With GGA-PBEsol, we obtain for Al2CuSn in C2/m (at 0.5 GPa) a lattice parameter a of 5.425 Å, a cell length b of 3.160 Å, a lattice parameter c of 9.077 Å, a ρ_calc of 5.550 g cm⁻³, a mean nearest-neighbor separation of 2.612 Å and a mean Al-site bond distance (CN = 3) of 2.504 Å.

Calculations on Fe2CoPt5 in No. 123 with PET-OMat-S (machine-learned potential) yield a mean atomic volume of 14.3 Å³/atom.

With WC, we obtain for CaCdPF in P4/nmm a mean atomic volume of 17.8 Å³/atom.

Calculations on Dy2Ni3Si6 in Cmmm with GGA-PBE yield a mean atomic volume of 16.0 Å³/atom.

With PW91, we obtain for a sheet of Sb2Se3 a VBM depth below vacuum of 5.55 eV.

With GGA-PBE, we obtain for Cu2InGaO4 in No. 164 a formation enthalpy of -1.16 eV/atom.

With vdW-DF-C09, we obtain for Hf3Zr2CN4 in No. 71 (biaxial ε∥ = +1.2%, (001) plane) a calculated VBM–CBM gap of 0.00 eV.

With GGA-PBE, we obtain for LiAg3Al4O8 in No. 5 an electron effective mass m* of 0.44 m_e.

Calculations on SnC3 in No. 115 (+1.6% strain applied along the [001] axis) with PBE0@PBE yield a calculated VBM–CBM gap of 1.53 eV.

Calculations on zinc monoxide with SevenNet-l3i5+D3(BJ) (machine-learned potential) yield a K0 of 138 GPa. When it is measured, the bulk modulus is 142.6 GPa (wurtzite).

Calculations on cubic strontium titanium trioxide (-1% strain applied along the [001] axis) with HSE06 yield a calculated VBM–CBM gap of 3.27 eV. Experiment gives unstrained SrTiO3 (Pm-3m) a band gap of 3.2 eV (bulk).

With r²SCAN, we obtain for NaCrMnO4 in Pnma a largest local spin magnetic moment μ_spin of 3.050 μ_B.

Calculations on bct Sn in I4/mmm with r²SCAN yield an average DOS within approximately ±0.2 eV of the Fermi level of 0.503 states/eV per atom, a mean Fermi velocity ⟨vF⟩ of 16.16 10⁵ m/s, an isotropic shear modulus μ (Hill approximation) of 5.87 GPa, an isotropic Young's modulus in the Voigt–Reuss–Hill (VRH) scheme of 16.93 GPa, an elastic stiffness coefficient c11 of 59.32 GPa and an elastic stiffness coefficient c12 of 50.65 GPa. When Sn (I41/amd) is measured, the Young's modulus is 50 GPa. When Sn (β-Sn (white), I41/amd) is measured, the shear modulus is 19.9 GPa.

With rVV10, we obtain for Na2PtH6 in No. 225 (biaxial ε∥ = +3%, (001) plane) a mean atomic volume of 11.1 Å³/atom.

With GGA-PBEsol, we obtain for Nb2TiVO8 in No. 12 a formation enthalpy of -2.76 eV/atom.

With GGA-PBEsol, we obtain for ordered CdS0.5Se0.5 in No. 186 (remark: without LO-TO splitting) a highest optical phonon frequency at Γ of 288 cm^-1.

With SevenNet-0 (machine-learned potential), we obtain for TiTa7 in No. 10 a K0 of 182 GPa.

With HSE06@PBE, we obtain for ordered Ge0.25Si0.75O2 in No. 12 (at p = 4 GPa) a calculated VBM–CBM gap of 6.11 eV.

Calculations on C14 HfFe2 in No. 194 with GGA-PBEsol yield a net magnetic moment μ of 0.97 μ_B/atom. In the lab, HfFe2 (MgCu2 type, Fd-3m) shows a saturation moment per atom of 0.973 μB.

With GGA-PBEsol, we obtain for MnFeCo3Ni3 in P4mm a net magnetic moment μ of 1.34 μ_B/atom.

Calculations on KNaAl2Te4 in No. 97 with r²SCAN yield a mean atomic volume of 31.2 Å³/atom.

With r²SCAN+rVV10, we obtain for AuAgSn3 in No. 5 an average DOS within approximately ±0.2 eV of the Fermi level of 0.351 states/eV per atom.

With PBE+D3(BJ), we obtain for ordered W0.5Mo0.5S2 in No. 187 a softest optical mode frequency at q = 0 (negative if unstable) of 32.78 cm^-1, a mean electronic dielectric constant ε∞ of 12.18 and a long-wavelength index of refraction (isotropic average) of 3.489.

Calculations on Zr2Cd in I4/mmm with MACE-MPA-0 (machine-learned potential) yield a mean atomic volume of 22.5 Å³/atom.

Calculations on Y2InN3 in No. 164 with HSE06+D3(BJ)-ATM yield a calculated minimum vertical band gap of 3.055 eV.

Calculations on GeBiSbS4 in I-4m2 with GGA-PBEsol yield a mean atomic volume of 23.1 Å³/atom.

Calculations on scandium orthotantalate in No. 115 (at p = 6 GPa) with LDA yield a calculated VBM–CBM gap of 2.42 eV.

With GGA-PBEsol, we obtain for lithium indate in No. 123 a formation enthalpy of -1.47 eV/atom.

With GGA-PBE, we obtain for an atomically thin sheet of V2MoO8 (uniaxial ε = -0.5% along the shortest lattice translation) (remark: doubtful) an E_vac − E_CBM of 7.15 eV.

With GGA-PBE, we obtain for ordered GaP0.75As0.25 in No. 38 a softest optical mode frequency at q = 0 (negative if unstable) of 68.09 cm^-1.

Calculations on LiBaP in No. 189 with GW (G₀W₀@PBE) yield a calculated VBM–CBM gap of 1.42 eV.

Calculations on Ba2SmPaO6 in No. 225 with MACE-MPA-0 (machine-learned potential) yield a K0 of 117 GPa.